DFT results

formula & symmetry & system & method & remark & result & expt. \\
\hline
ScIn2YN4 & P3m1, No. 156 & biaxially strained by +3% in the (11-20) plane & HSE & - & calculated bandgap energy 1.59 eV & - \\
TaRhIrCo & Pmmm, No. 47 & - & vdW-DF & - & DOS within ~0.2 eV of E_F 0.637 states/eV per atom; average Fermi velocity 4.044 10⁵ m/s & - \\
WMoSe3Te & P3m1 & -4.5% uniaxial strain along [1-100], other dimensions held & HSE06@PBE & - & calculated bandgap energy 0.98 eV & - \\
InGaAlSb3 & Imm2, No. 44 & - & GGA-PBEsol & - & volume per atom 30.8 Å^3/atom & - \\
wurtzite AlN & P63mc & -0.8% uniaxial strain along [0001] & PBEsol+D3 & without LO-TO splitting & highest phonon wavenumber at q = 0 (without LO–TO splitting) 736 cm⁻¹ & AlN (F-43m): highest zone-centre phonon 646 cm⁻¹ (film, infrared spectroscopic ellipsometry) \\
Zn5S4Se & Cm & - & PET-OMat-S (machine-learned potential) & - & heat of formation -0.79 eV/atom & - \\
ordered SnS0.5Se1.5 & P3m1, No. 156 & - & rev-vdW-DF2 & - & calculated smallest valence-to-conduction band gap at the same k-point 0.842 eV & - \\
Cd2MnO4 & Fmmm, No. 69 & at 2.5 GPa & GGA-PBEsol & - & largest on-site spin moment 2.483 μB & - \\